DFT results

formula	space group	system	measured	theory	remark	result
cubic elemental manganese	Im-3m	-	Mn (α (A12), I-43m): ordered moment 0.5 μB (for Mn, 24g1 site)	r2SCAN	-	largest atomic magnetic moment 3.83 Bohr magnetons; μ0M 0.00 T; magnitude of the spin polarization at the Fermi level 0.0 %; magnetic energy difference ΔE = E_other − EFM (lowest-energy other order) -259.3 meV per magnetic atom
Li4P4O8N4H4·4H2O	P-1	-	-	r2SCAN	-	formation energy per atom -1.49 eV per atom
CsSi2O3N	I212121	-	-	r2SCAN+rVV10	-	atomic volume 15.5 A^3/atom
rhombohedral intermetallic Li7BaCa	R-3m	-	-	r2SCAN	-	theoretical density 1.43 g/cc; energy relative to the most stable decomposition products 7 meV per atom; cohesive energy per atom 1.69 eV per atom; N(EF) 0.74 per eV per atom
orthorhombic Ir2AcEr6Po2	Imm2	-	-	r2SCAN	4f moments left out	net magnetic moment μ 0.00 μB/atom
SrHgPb	P3m1	-	-	r2SCAN	-	shear modulus 15 GPa; E-modulus 40 GPa
monoclinic calcium cobalt oxide Ca3Co2O6	C2/c	-	-	r2SCAN+U	-	theoretical density 4.52 g/cc; energy relative to the most stable decomposition products 30 meV per atom
trigonal calcium zinc nitride CaZn2N2	P-3m1	-	-	r2SCAN	-	formation energy per atom -0.55 eV per atom
triclinic HoLuB2O6	P-1	-	-	PBE	-	formation energy per atom -3.06 eV per atom
KNbO3	Amm2	-	formation enthalpy -1336 kJ/mol (orthorhombic perovskite, powder, 298 K, oxide melt solution calorimetry with thermochemical cycle)	r2SCANh	-	formation energy per atom -2.78 eV per atom
2H-BaCoO3	P63/mmc	double counting: following, kelvin: 300	-	PBEsol+DMFT at 300 K, paramagnetic	-	DMFT bandgap Eg in the PM phase 0.0 eV; m*/m_DFT from DMFT 2.7; coefficient of the T-linear electronic heat capacity per formula unit in DMFT 54.7 mJ/(mol K²); largest long-lived local moment of the paramagnet along a single axis from dynamical mean-field theory 0.7 Bohr magnetons; largest single-axis instantaneous local moment from dynamical mean-field theory 1.56 Bohr magnetons
orthorhombic Sc2Si2B	Immm	-	-	r2SCAN	-	net magnetic moment μ 0.00 μB/atom